Calculated properties

| Formula | Symmetry | System | lab value | Theory | Result |
|---|---|---|---|---|---|
| (110)-oriented Zn5Al7 surface | Pmm2, orthorhombic | - | - | r²SCAN | WF 4.1 eV |
| TcAlSi | I4mm | - | - | the study of doping limits (r²SCAN, against HSE06's band edges) | E_C − E_F at the n-type doping limit -0.03 eV; p-type doping limit above the VBM -0.09 eV; larger of the doping-limit offsets E_C − E_lim(n) and E_lim(p) − E_V -0.03 eV |
| (30-31)-oriented ThAl3 surface | P6_3/mmc, hexagonal | - | - | r²SCAN | WF 3.7 eV |
| InGa2N3 | Cmc21 | - | - | r²SCAN | D_calc 6.50 g/cm³; E_compound − E_competing phases 12 meV per atom; energy of cohesion 4.20 eV/atom |
| LaYMn4Si4 | P4/mmm, tetragonal | - | - | r²SCAN | volume 18 Å³/atom |
| GeSe15O32 | Cm, monoclinic | - | - | HSE06+D3 | net magnetization 0.0 μB per atom |
| MgCoO3 | Cmcm, orthorhombic | - | - | r²SCAN | formation energy from the elements -1.8 eV/atom |
| (110)-oriented Zn16Si16CSb31 surface | C2, monoclinic | - | - | r²SCAN | surface energy 0.7 J m-2 |
| Zr2CoNi6 | C2/m, monoclinic | - | - | r²SCAN | D_calc 8.63 g/cm³; E_compound − E_competing phases 33 meV per atom; energy of cohesion 5.23 eV/atom; electronic DOS g(E_F) 0.81 per eV per atom |
| (010)-oriented silicon monotelluride surface | Cmc2_1, orthorhombic | - | - | r²SCAN+rVV10 | electron affinity at the semilocal level 4.02 eV; ionization energy (IE) calculated with a semilocal XC functional 4.67 eV |
| cubic potassium metaaluminate | - | - | - | HSE06 | theoretical smallest direct band-gap energy E_g,dir 4.59 eV |
| rock-salt LuBi | Fm-3m | (110) surface | - | r²SCAN+rVV10 | WF 4.1 eV |
| AgCuCdGeSe4 | I-4, tetragonal | - | - | r²SCAN | formation energy from the elements -0.4 eV/atom |
| NiZnGa4 | I4/mcm | - | - | r²SCAN+rVV10 | net magnetization 0.0 μB per atom |
| MgCd2O3 | Cmc2_1, orthorhombic | - | - | HSE06 | volume 15 Å³/atom |
| Sc3Ga5O12 | P-1, triclinic | - | - | r²SCAN | formation energy from the elements -2.7 eV/atom |
| Ag2ZrF7 | C2/c, monoclinic | - | - | r²SCAN+rVV10 | bulk elastic modulus 89 GPa |
| chalcopyrite BeGeAs2 | - | - | - | r²SCAN | ion-clamped dielectric constant (r²SCAN) 11.14 |
| Ag2HgSiTe3Se | P1, triclinic | - | - | r²SCAN+rVV10 | D_calc 6.36 g/cm³; E_compound − E_competing phases 43 meV per atom; energy of cohesion 2.89 eV/atom |
| (10-11)-oriented Y2CoNi5 surface | R3m, rhombohedral | - | - | r²SCAN | surface energy 1.8 J m-2 |
| PbCu2SiS4 | P3_221, trigonal | - | - | r²SCAN | net magnetization 0.0 μB per atom |
| In3AlN4 | Cm | - | - | r²SCAN | D_calc 6.26 g/cm³; E_compound − E_competing phases 69 meV per atom; energy of cohesion 4.16 eV/atom |
| BaAu | Pnma | - | volume = 32.83 Å³/atom (diffraction) | r²SCAN | volume 33 Å³/atom |
| V3Ga2N | P4132 | - | - | r²SCAN+rVV10 | formation energy from the elements -0.7 eV/atom |